Computed values

ZnTa2O6 (space group P42/mnm), -3% uniaxial strain along [001] by r2SCAN → average transverse strain 1.059 %
Zr₃Ti₃Ge₂Si (space group P6̄2m) by r²SCAN+SOC → D(E) averaged from about 0.4 eV below to about 0.4 eV above E_F 0.641 states/eV per atom
KNaLi₂Se₂ (space group P4mm) by LDA → atomic volume 21.0 Å^3/atom
barium hydride chloride (BaHCl) (space group P4/nmm) by PET-MAD-S 1.6 (machine-learned potential) → atomic volume 23.2 Å^3/atom [observed: volume 23.29 Å³/atom (diffraction)]
Hf₃Co₃Ni₃In₂Ga (space group Imm2) by r2SCAN → mass density 11.09 g/cm3, average distance from each atom to its closest neighbor 2.633 Å, a-axis lattice constant 4.373 Å, b lattice parameter 13.12 Å, c 6.199 Å, mean interatomic distance between indium and its 8 nearest neighbouring atoms 2.712 Å
delafossite CuAlO2 (space group R-3m) by LDA → atomic volume 9.6 Å^3/atom [observed: volume 10.04 Å³/atom (diffraction)]
CsKH₂ (space group R3m) by LDA (remark: without LO-TO splitting) → top zone-centre optical mode 783 cm⁻¹
body-centered cubic columbium, +2% biaxial (001) strain at constant perpendicular cell length by MS2 → D(E) averaged from about 0.2 eV below to about 0.2 eV above E_F 1.633 states/eV per atom, average v_F 5.198 10⁵ m/s